DFT results

| formula | symmetry | case | functional | result | experiment |
|---|---|---|---|---|---|
| rhombohedral Cs3Rb2CuBiSb | R3m | at 6 GPa | HSE | a-axis length 5.903 Å; lattice parameter c 27.16 Å; ρ_calc 5.859 g/cm³; average nearest-neighbour interatomic distance 3.113 Å; minimum first-shell coordination distance d_min of Bi 2.501 Å; maximum first-shell Bi–neighbour separation r_max 2.501 Å | - |
| BiO2 | I41/amd | - | r²SCAN | a-axis length 4.250 Å; lattice parameter c 11.68 Å; ρ_calc 7.590 g/cm³; average nearest-neighbour interatomic distance 2.219 Å | - |
| cotunnite-type CdF2 | - | +2% biaxial strain in the (010) plane | HSE | a-axis length 5.965 Å; b-axis length 3.572 Å; lattice parameter c 7.192 Å; ρ_calc 6.520 g/cm³; average nearest-neighbour interatomic distance 2.329 Å; minimum first-shell coordination distance d_min of F 2.327 Å | unstrained CdF2 (Fm-3m): density 6.382 g/cm³ (293 K, given as specific gravity) |
| orthorhombic Ge2SnC2 | Ima2 | - | r²SCAN | a-axis length 2.643 Å; b-axis length 6.450 Å; lattice parameter c 19.30 Å; ρ_calc 5.813 g/cm³; average nearest-neighbour interatomic distance 1.944 Å | - |
| hexagonal SnC | P6_3mc | - | r²SCAN | a-axis length 3.569 Å; lattice parameter c 11.67 Å; ρ_calc 6.746 g/cm³; average nearest-neighbour interatomic distance 2.185 Å; minimum first-shell coordination distance d_min of Sn 2.184 Å; maximum first-shell Sn–neighbour separation r_max 2.192 Å | - |
| orthorhombic Ba2ScBiSn2O9 | Cmmm | - | r²SCAN | a-axis length 5.822 Å; b-axis length 17.37 Å; lattice parameter c 4.117 Å; ρ_calc 7.257 g/cm³; average nearest-neighbour interatomic distance 2.191 Å | - |
| vacancy-ordered double perovskite Cs2PtI6 | - | +1.5% biaxial strain in the (111) plane | r²SCAN | a-axis length 11.65 Å; ρ_calc 5.131 g/cm³; average nearest-neighbour interatomic distance 3.009 Å; minimum first-shell coordination distance d_min of Pt 2.702 Å; maximum first-shell Pt–neighbour separation r_max 2.702 Å; (111) out-of-plane strain -0.789 % | unstrained Cs2PtI6 (Fm-3m): a = 11.361 Å (diffraction) |
| tetragonal Hf3Ge2 | P4/mbm | at 5 GPa | r²SCAN | a-axis length 7.055 Å; lattice parameter c 3.643 Å; ρ_calc 12.47 g/cm³; average nearest-neighbour interatomic distance 2.671 Å; minimum first-shell coordination distance d_min of Ge 2.598 Å; maximum first-shell Ge–neighbour separation r_max 2.810 Å | Hf3Ge2 (U3Si2 type, P4/mbm) at ambient pressure: a = 7.06, c = 3.72 Å |